DFT results

compound	symmetry	method	result	lab value
orthorhombic ZnCu2O4	No. 57	r2SCAN shifted to the HSE06 gap	static refractive index n(0) 2.96; optical permittivity ε_opt 8.76; n at 589 nm 3.77; birefringence Δn at long wavelengths 0.608; refractive-index anisotropy at 589 nm 0.862; E_onset (direct absorption, α = 1/μm) 2.07 eV	-
monoclinic SnTlLiSe2	No. 12	r2SCAN+rVV10 shifted to the HSE06 gap	static refractive index n(0) 3.08; optical permittivity ε_opt 9.49; n at 589 nm 4.00; birefringence Δn at long wavelengths 0.342; refractive-index anisotropy at 589 nm 1.436; E_onset (direct absorption, α = 1/μm) 1.47 eV	-
monoclinic molybdenum trioxide (MoO3)	No. 7	r2SCAN+rVV10 shifted to the HSE06 gap	static refractive index n(0) 2.39; optical permittivity ε_opt 5.73; n at 589 nm 2.51; birefringence Δn at long wavelengths 0.302; refractive-index anisotropy at 589 nm 0.349; constringence 16	MoO3 (Pnma): refractive index = 2.3, electronic permittivity = 5.7
triclinic Cr3Mg2O8	No. 2	r2SCAN+U shifted to the HSE06 gap	static refractive index n(0) 2.37; optical permittivity ε_opt 5.60; n at 589 nm 2.91; birefringence Δn at long wavelengths 0.583; refractive-index anisotropy at 589 nm 1.268; E_onset (direct absorption, α = 1/μm) 2.03 eV	-
CsHgF4	C2/c	r2SCAN shifted to the HSE06 gap	static refractive index n(0) 1.70; optical permittivity ε_opt 2.89; n at 589 nm 1.89; birefringence Δn at long wavelengths 0.313; refractive-index anisotropy at 589 nm 0.598; E_onset (direct absorption, α = 1/μm) 2.36 eV	-
RbNaSe3	Cmc21	r2SCAN+rVV10 shifted to the HSE06 gap	static refractive index n(0) 2.32; optical permittivity ε_opt 5.40; n at 589 nm 2.80; birefringence Δn at long wavelengths 0.685; refractive-index anisotropy at 589 nm 0.991; E_onset (direct absorption, α = 1/μm) 1.88 eV	-
monoclinic BCBF (BaCa(BO3)F)	No. 8	r2SCAN shifted to the HSE06 gap	static refractive index n(0) 1.66; optical permittivity ε_opt 2.75; n at 589 nm 1.67; birefringence Δn at long wavelengths 0.026; refractive-index anisotropy at 589 nm 0.027; constringence 63	-
triclinic C13H19NO2	No. 2	r2SCAN+rVV10 shifted to the HSE06 gap	static refractive index n(0) 1.68; optical permittivity ε_opt 2.81; n at 589 nm 1.70; birefringence Δn at long wavelengths 0.183; refractive-index anisotropy at 589 nm 0.216; constringence 33	-
ZnNiPt2O6	Cmmm	r2SCAN+U shifted to the HSE06 gap	static refractive index n(0) 2.65; optical permittivity ε_opt 7.00; n at 589 nm 2.83; birefringence Δn at long wavelengths 0.107; refractive-index anisotropy at 589 nm 0.157; constringence 10	-
C20H42S2	P-1	r2SCAN+rVV10 shifted to the HSE06 gap	static refractive index n(0) 1.65; optical permittivity ε_opt 2.73; n at 589 nm 1.67; birefringence Δn at long wavelengths 0.032; refractive-index anisotropy at 589 nm 0.035; constringence 57	-
orthorhombic Cu2TlBr3	No. 63	r2SCAN+rVV10 shifted to the HSE06 gap	static refractive index n(0) 2.14; optical permittivity ε_opt 4.59; n at 589 nm 2.23; birefringence Δn at long wavelengths 0.084; refractive-index anisotropy at 589 nm 0.105; constringence 17	-
triclinic C11H10N2O6	No. 2	r2SCAN+rVV10 shifted to the HSE06 gap	static refractive index n(0) 1.76; optical permittivity ε_opt 3.11; n at 589 nm 1.82; birefringence Δn at long wavelengths 0.212; refractive-index anisotropy at 589 nm 0.264; constringence 16	-
monoclinic CdUO8Te2	No. 12	r2SCAN+rVV10 shifted to the HSE06 gap	static refractive index n(0) 2.00; optical permittivity ε_opt 4.00; n at 589 nm 2.04; birefringence Δn at long wavelengths 0.194; refractive-index anisotropy at 589 nm 0.201; constringence 31	-
tetragonal TaKRb2Se4	No. 121	r2SCAN+rVV10 shifted to the HSE06 gap	static refractive index n(0) 2.11; optical permittivity ε_opt 4.47; n at 589 nm 2.26; birefringence Δn at long wavelengths 0.001; refractive-index anisotropy at 589 nm 0.003; constringence 8.4	-
α-cristobalite germanium dioxide	-	r2SCAN shifted to the HSE06 gap	static refractive index n(0) 1.64; optical permittivity ε_opt 2.69; n at 589 nm 1.66; birefringence Δn at long wavelengths 0.031; refractive-index anisotropy at 589 nm 0.032; constringence 51	GeO2 (P42/mnm): electronic permittivity = 4.1 (in the basal plane); GeO2 (hexagonal, P3121): size of the birefringence = 0.04; GeO2 (quartz, P3121): refractive index = 1.735
monoclinic CdAg2P2S6	No. 15	r2SCAN+rVV10 shifted to the HSE06 gap	static refractive index n(0) 2.49; optical permittivity ε_opt 6.20; n at 589 nm 2.63; birefringence Δn at long wavelengths 0.281; refractive-index anisotropy at 589 nm 0.331; constringence 14	-
triclinic C11H9Cl2NO6	No. 2	r2SCAN+rVV10 shifted to the HSE06 gap	static refractive index n(0) 1.90; optical permittivity ε_opt 3.61; n at 589 nm 2.08; birefringence Δn at long wavelengths 0.578; refractive-index anisotropy at 589 nm 0.676; E_onset (direct absorption, α = 1/μm) 2.31 eV	-
monoclinic Ca6As2PBr3	No. 12	r2SCAN+rVV10 shifted to the HSE06 gap	static refractive index n(0) 2.35; optical permittivity ε_opt 5.52; n at 589 nm 2.62; birefringence Δn at long wavelengths 0.046; refractive-index anisotropy at 589 nm 0.147; E_onset (direct absorption, α = 1/μm) 2.40 eV	-
triclinic C8H21Cl2NOPdS2	No. 2	r2SCAN+rVV10 shifted to the HSE06 gap	static refractive index n(0) 1.75; optical permittivity ε_opt 3.07; n at 589 nm 1.79; birefringence Δn at long wavelengths 0.111; refractive-index anisotropy at 589 nm 0.145; constringence 27	-
monoclinic Ac2NSeBr	No. 12	r2SCAN+rVV10 shifted to the HSE06 gap	static refractive index n(0) 2.28; optical permittivity ε_opt 5.21; n at 589 nm 2.41; birefringence Δn at long wavelengths 0.114; refractive-index anisotropy at 589 nm 0.169; E_onset (direct absorption, α = 1/μm) 2.79 eV	-
orthorhombic iron(II) selenate (FeSeO4)	No. 63	r2SCAN+U shifted to the HSE06 gap	static refractive index n(0) 1.87; optical permittivity ε_opt 3.49; n at 589 nm 1.91; birefringence Δn at long wavelengths 0.027; refractive-index anisotropy at 589 nm 0.027; E_onset (direct absorption, α = 1/μm) 3.50 eV	-
Na2AmIO6	R-3	r2SCAN shifted to the HSE06 gap	static refractive index n(0) 1.90; optical permittivity ε_opt 3.60; n at 589 nm 1.97; birefringence Δn at long wavelengths 0.001; refractive-index anisotropy at 589 nm 0.007; E_onset (direct absorption, α = 1/μm) 2.74 eV	-
triclinic C11H19Cl2FeN2PS	No. 2	r2SCAN+rVV10 shifted to the HSE06 gap	static refractive index n(0) 1.68; optical permittivity ε_opt 2.82; n at 589 nm 1.70; birefringence Δn at long wavelengths 0.136; refractive-index anisotropy at 589 nm 0.148; constringence 41	-
half-Heusler ZrCoSb	F-43m	r2SCAN shifted to the HSE06 gap	static refractive index n(0) 3.88; optical permittivity ε_opt 15.1; n at 589 nm 4.70; E_onset (direct absorption, α = 1/μm) 2.52 eV; calculated absorption onset energy minus bandgap 0.96 eV; E_onset (direct absorption, α = 10/μm) 2.58 eV	-